Benchmark for Nb3Ir (Pm-3n)

Volume. Calculations give 16.72 Å³/atom with SCAN+rVV10, 16.83 Å³/atom with vdW-DF3-opt1, 18.34 Å³/atom with vdW-DF2, 16.4 Å³/atom with DFT-LDA, 16.96 Å³/atom with r2SCAN+D4, 17.47 Å³/atom with B3LYP, 17.21 Å³/atom with DFT (PBE), 16.74 Å³/atom with WC, 16.86 Å³/atom with HSE06 hybrid DFT, 17.63 Å³/atom with rVV10, 16.9 Å³/atom with PBE0, 16.67 Å³/atom with DFT (PBEsol), 17.06 Å³/atom with r2SCAN meta-GGA and 16.77 Å³/atom with OFR2. Experiment gives 16.92 Å³/atom (diffraction) and 16.89 Å³/atom (diffraction).

Lattice constant a. Calculations give 5.171 Å with BEEF-vdW, 5.11 Å with DFT (PBEsol), 5.148 Å with r2SCAN meta-GGA, 5.164 Å with DFT (PBE), 5.123 Å with revTPSS, 5.274 Å with vdW-DF2, 5.125 Å with MS2, 5.13 Å with HSE06 hybrid DFT, 5.139 Å with r2SCAN+D4, 5.132 Å with PBE0, 5.131 Å with SCAN, 5.099 Å with HSEsol, 5.103 Å with AM05 and 5.14 Å with rev-vdW-DF2. Experiment gives 5.139 Å (A15).

Superconducting temperature. Calculations give 1.3 K with r2SCAN, by McMillan's formula, 1.2 K with r2SCAN meta-GGA, 2 K with Eliashberg theory (on r2SCAN's linear response, with PBEsol's spin-orbit correction), by isotropic Eliashberg theory, 1.3 K with r2SCAN, by Allen and Dynes formula, 6.9 K with PBEsol with spin–orbit coupling, by Allen and Dynes formula, 6.4 K with PBEsol with spin–orbit coupling and 6.7 K with PBEsol with spin–orbit coupling, by McMillan's formula. Measurements give 1.7 K, 1.76 K (A15) and 1.9 K (A15).